Computed values

When Co3Ir2Os (Amm2) is calculated with r²SCAN, the D_calc is 16.60 g/cm3, the signed distance to the hull of all other phases (positive above) is 126 meV/atom, the atomization energy per atom is 5.97 eV/atom and the electronic DOS g(EF) is 0.95 per eV per atom.
When Al2Cd3F12 (Ia-3d) is calculated with a hybrid's calculation of manganese's light (HSE06 ΔSCF on r2SCAN+U's structure, scaled to measurement), the photon energy of Mn(II) emission is 2.44 eV.
When Ir6NaRbSi6Sr2 (P4mm) is calculated with r2SCAN+rVV10, the atomic volume is 19.6 Å3/atom.
We ran r²SCAN on Ag5Sb (Pmmn) and found that its D_calc is 9.82 g/cm3, its signed distance to the hull of all other phases (positive above) is 39 meV/atom, its atomization energy per atom is 2.78 eV/atom and its electronic DOS g(EF) is 0.28 per eV per atom.
When a CdScTe4Y(0 0 1) slab (Imma) is calculated with r2SCAN+rVV10 (remark: may be polar), the surface energy γ is 0.58 J/m2.
We ran r2SCAN+rVV10 on BaSc2Se4 (Pnma) and found that its D_calc is 5.02 g/cm3, its signed distance to the hull of all other phases (positive above) is -47 meV/atom and its atomization energy per atom is 5.20 eV/atom.
We ran HSE on BaCs3O4PTe (Pmc21) and found that its net spin moment is 0.00 μB/atom.
We ran r²SCAN on Mg3Ni2Ti (Fd-3m) and found that its atomic volume is 16.1 Å3/atom.
We ran r2SCAN+rVV10 on a Ru4SiSnTi2(1 0 1) slab (I41/amd) and found that its surface energy γ is 2.85 J/m2.
We ran r²SCAN on a neutral Sc vacancy in ScAl (R-3m) and found that its M_tot(with vacancy) − M_tot(pristine) is 1.21 Bohr magnetons.
When KLi3O10Si4 (C2/m) is calculated with r2SCAN+rVV10, the enthalpy of formation is -2.84 eV/atom.
When AgI12K5Pb3 (P2/m) is calculated with HSEsol, the net spin moment is 0.00 μB/atom.
We ran r²SCAN on Sc2Os3Ga (P63/mmc) (remark: the magnetic order is undecided) and found that its maximum on-site magnetic moment is 0.27 Bohr magnetons, its saturation magnetic polarisation Js is 0.09 T, its magnitude of the spin polarization at the Fermi level is 40 % and its energy by which FM order is favored over the best competing order is 0.0 meV per magnetic atom.
We ran r2SCAN+rVV10 on an alpha-quartz beryllium difluoride(10-10) slab (P3121) and found that its surface energy γ is 1.03 J/m2.
When Ga3Se8SiTl3 (P-42c) is calculated with r2SCAN+rVV10, the incompressibility is 29 GPa.
We ran r²SCAN on AgCuNa2PdPt (P21/m) and found that its atomic volume is 17.6 Å3/atom.
When HfO12V4 (P21) is calculated with HSE, the computed electronic band gap is 3.75 eV.
When a diniobium pentoxide(1 0 1) slab (P41212) (on: cation) is calculated with r²SCAN, the H2O adsorption energy at a metal or metalloid cation site is -1.14 eV, the NH3 adsorption energy at a metal or metalloid cation site is -1.45 eV and the E_ads(H2O) − E_ads(NH3) on a metal or metalloid ion is 0.31 eV.
We ran r2SCAN+rVV10 on In3Al3SiS8 (P-1) and found that its atomic volume is 25.2 Å3/atom.
When CdCsIn4Pt3 (P-4m2) is calculated with r2SCAN+rVV10, the atomic volume is 24.3 Å3/atom.
We ran GGA-PBEsol on Mg21N30Ta10 (Cm) and found that its enthalpy of formation is -1.11 eV/atom.
Experimentally, Fe2O3 (corundum, R-3c) has a bulk modulus of 206.6 GPa. We ran r²SCAN on diiron trioxide (C2/m) and found that its incompressibility is 75 GPa.
When Ca2CsLiLu9Na3O18 (Cm) is calculated with r²SCAN, the enthalpy of formation is -3.27 eV/atom.
When Ga12Gd4Pd (Im-3m) is calculated with r²SCAN, the enthalpy of formation is -0.63 eV/atom.